Simulation summary

SevenNet-0 (machine-learned potential) run on Ce2LaO3 (P-3m1, #164) finished: E_form = -2.90 eV/atom
rSCAN run on GaIn2BN4 (Cm, #8) finished: average electron effective mass = 0.12 mₑ
revPBE run on VOBr, sheet, +1% biaxial strain in its plane finished: net magnetic moment μ = 0.67 Bohr magnetons per atom
DFT (PBEsol) run on CsBiNb2O7 (P4/mmm, #123) finished: E_form = -2.34 eV/atom
PBE+D3(BJ) run on GeSiO4 (Cmmm) finished: minimum optical phonon frequency ω_min at the Γ point (imaginary modes negative) = 166.8 cm^-1
DFT-LDA run on PtNiAl3 (P3m1) (remark: doubtful: it includes the strain energy of another functional's geometry) finished: E_form = -0.81 eV/atom
PET-MAD-S 1.6 (machine-learned potential) run on K3RbF4 (Cmmm) finished: mean atomic volume = 19.7 Å3/atom
PET-OMat-S (machine-learned potential) run on Cu3CoNi2P3 (Amm2, #38) finished: E_form = -0.27 eV/atom
MACE-MPA-0 (machine-learned potential) run on Cu2AlGaO4 (P-3m1) finished: mean atomic volume = 10.9 Å3/atom
r2SCAN meta-GGA run on B2 RuGa (Pm-3m, #221) finished: mean density of states in a window of roughly ±0.2 eV centred on E_F = 0.860 states/eV per atom, average Fermi velocity = 4.965 10⁵ m/s
DFT (PBE) run on rhombohedral KAsF6, [11-20] axis strained uniaxially by +1.5% finished: mean atomic volume = 15.5 Å3/atom [experiment: unstrained KAsF6 (R-3): volume 14.17 Å³/atom (291 K, diffraction)]
PET-OMat-S (machine-learned potential) run on MnFeNi2 (Cmmm, #65), +1.2% equibiaxial strain in (100) finished: strain energy = 2.870 meV atom⁻¹, mean in-plane normal stress in the tension-positive convention = 3.266 GPa
DFT (PBE) run on ordered Hf0.5Zr0.5O2 (Cmmm, #65), +0.5% equibiaxial strain in (001) finished: static k value = 34.9 [experiment: Hf0.5Zr0.5O2 (alloy): static permittivity 61 (10 nm film, 1 kHz, zero bias, oxygen-deficient (0.1 s ozone dose), mixed orthorhombic/tetragonal, small-signal capacitance)]
DFT (PBE) run on TaVO5 (P21/m, #11), +1.2% equibiaxial strain in (001) finished: mean atomic volume = 13.3 Å3/atom [experiment: unstrained TaVO5 (Pnma): volume 16.19 Å³/atom (diffraction)]
DFT (PBEsol) run on MnFe5 (P-3m1), -0.75% biaxial strain in the (0001) plane finished: strain component in the direction normal to (0001) = 0.507 %
AM05 run on Fe (I4/mmm, #139) finished: calculated bandgap = 0.00 eV [experiment: Fe (Im-3m): band gap 0 eV (a metal, no gap)]